Simulation summary

When cubic perovskite CaNbO₃ is calculated with PBEsol, the compression modulus is 193 GPa. We ran SevenNet-0 (machine-learned potential) on Cs₂LiBiBr₆ in No. 123 and found that its compression modulus is 18 GPa. When fcc Hf is calculated with PBEsol, the compression modulus is 109 GPa. Measurements on Hf (hcp (alpha), P63/mmc) find a bulk modulus of 112.9 GPa (high-pressure XRD). We ran PBE on Ag in No. 225 and found that its compression modulus is 93 GPa. In experiments on Ag (Fm-3m), the bulk modulus is 100.7 GPa (300 K). We ran PET-OMat-S (machine-learned potential) on KEuAg2As2 in P-3m1 and found that its compression modulus is 35 GPa. When ZrGeSi₄N₈ in No. 160 is calculated with PET-OMAD-S (machine-learned potential), the compression modulus is 252 GPa. We ran PBE on B1 YN and found that its compression modulus is 159 GPa. When La₃AlB in No. 221 is calculated with PET-OMat-S (machine-learned potential), the compression modulus is 45 GPa. We ran LDA on wurtzite AlN and found that its compression modulus is 208 GPa. In experiments on it, the bulk modulus is 211 GPa (wurtzite). When B₂NP in No. 187 is calculated with GFN1-xTB (tight binding) (remark: doubtful: it relaxed to a cell whose proportions differ from the given one's by over 8%), the compression modulus is 108 GPa. When FeSbI in No. 31 is calculated with PBEsol, the compression modulus is 85 GPa. When ScHF in No. 216 is calculated with PBE, the compression modulus is 96 GPa. We ran r2SCAN on Cu3Au-type TaIr₃ and found that its compression modulus is 351 GPa. We ran MACE-MPA-0 (machine-learned potential) on LaLuTa2O8 in C2 and found that its compression modulus is 144 GPa. When ThAu in No. 63 is calculated with MACE-MPA-0 (machine-learned potential), the compression modulus is 87 GPa. We ran r2SCAN on ScGa in No. 221 and found that its compression modulus is 86 GPa. We ran MACE-MPA-0 (machine-learned potential) on PdSi in No. 198 and found that its compression modulus is 116 GPa. We ran r2SCAN+rVV10 on 2H-WS2 in P63/mmc and found that its compression modulus is 60 GPa. In the lab, it shows a bulk modulus of 61 GPa. When HgCd₄Te₅ in No. 82 is calculated with PET-OMat-S (machine-learned potential), the compression modulus is 34 GPa. When Te in No. 123 is calculated with PBEsol, the compression modulus is 59 GPa. In experiments on Te (trigonal, P3121), the bulk modulus is 22 GPa. When BN in No. 194 is calculated with rVV10, the compression modulus is 135 GPa. Measurements on it find a bulk modulus of 25.6 GPa (hexagonal layered, AA' stacking). When Nb₃Si in No. 223 (using the Mo₃Si cell parameters) is calculated with PBE, the compression modulus is 293 GPa. When SnWO5 in Pmn21 is calculated with MACE-MPA-0 (machine-learned potential), the compression modulus is 156 GPa. When Cd₂Zn₂S₃Se in No. 156 is calculated with MACE-MPA-0 (machine-learned potential), the compression modulus is 55 GPa. We ran MACE-MPA-0 (machine-learned potential) on H₂FeSeO₅ in No. 15 and found that its compression modulus is 45 GPa. When HgCdSTe in P-4m2 is calculated with PBE, the compression modulus is 42 GPa. We ran PET-MAD-S 1.6+D3(BJ) (machine-learned potential) on Cd₂SeS in No. 115 and found that its compression modulus is 57 GPa. We ran MACE-MPA-0 (machine-learned potential) on Lu₂AsBi in No. 166 and found that its compression modulus is 65 GPa. We ran PET-MAD-S 1.6 (machine-learned potential) on SnPtS2Te2 in Cm and found that its compression modulus is 38 GPa. We ran MACE-MPA-0 (machine-learned potential) on LuNbO₄ in No. 65 and found that its compression modulus is 172 GPa. We ran r2SCAN+SOC on wurtzite CdS in P63mc and found that its compression modulus is 60 GPa. In the lab, CdS (P63mc) shows a bulk modulus of 62 GPa (wurtzite, 298 K). When Pb₂CGe in No. 115 is calculated with PET-OMAD-S (machine-learned potential), the compression modulus is 57 GPa.